DFT results

GaAl2PAs2 [P3m1], at 6 GPa by HSE06@PBE -> theoretical minimum direct band gap 2.623 eV
3R-CuScO$_{2}$ by r²SCANh -> theoretical minimum direct band gap 3.329 eV [experiment: optical gap 3.88 eV (3-layer polytype, powder, UV-vis absorption spectra)]
ZrBaTe$_{3}$ [Pnma] by DFT-HSE06 -> theoretical minimum direct band gap 0.364 eV
Y3InN4 [C2/m] by DFT-r2SCAN -> theoretical minimum direct band gap 1.825 eV
ordered Cd$_{0.5}$Zn$_{0.5}$S$_{0.5}$Se$_{0.5}$ [R3m] by DFT-PBE -> theoretical minimum direct band gap 1.037 eV [experiment: Cd0.5Zn0.5S0.5Se0.5 (wurtzite, P63mc): band gap 2.45 eV (film, 300 K, optical transmission)]
Al$_{3}$YN$_{4}$ [Cmmm], +3% biaxial strain in the (001) plane, other dimensions held by PBE0@PBE -> theoretical minimum direct band gap 3.713 eV
WMoS3Se [P3m1] by DFT-HSE06 -> theoretical minimum direct band gap 1.324 eV
Na$_{2}$SO [P-6m2], at 5 GPa by HSE06@PBE -> theoretical minimum direct band gap 2.319 eV
Al$_{3}$N$_{2}$P [Amm2] by r²SCAN+rVV10 -> theoretical minimum direct band gap 1.037 eV
SnGe$_{2}$S$_{3}$ [Cm] by DFT-PBE (remark: doubtful: the cells may differ in a second way, such as a distortion that only some of them made, so their differences needn't come from the stated change) -> theoretical minimum direct band gap 0.997 eV
zincblende Si$_{0.5}$Ge$_{0.5}$ [F-43m], +1.5% biaxial strain in the (001) plane, other dimensions held by DFT-PBE -> theoretical minimum direct band gap 0.936 eV
SnTiPb$_{2}$O$_{6}$ [I4mm] by DFT-PBEsol -> theoretical minimum direct band gap 2.091 eV
NbTaO$_{5}$ [I4mm] by PBE0@PBE -> theoretical minimum direct band gap 3.810 eV
zincblende indium(III) phosphide, -1% uniaxial strain along [111] by DFT-HSE06 -> theoretical minimum direct band gap 1.260 eV [experiment: unstrained InP (F-43m): band gap 1.34 eV (298 K)]
VLiCs$_{2}$O$_{4}$ [Cmc2$_{1}$] by PBE0 -> theoretical minimum direct band gap 6.390 eV
ordered MoS$_{1.5}$Se$_{0.5}$, two-dimensional (2D) nanosheet by HSEsol -> theoretical minimum direct band gap 2.079 eV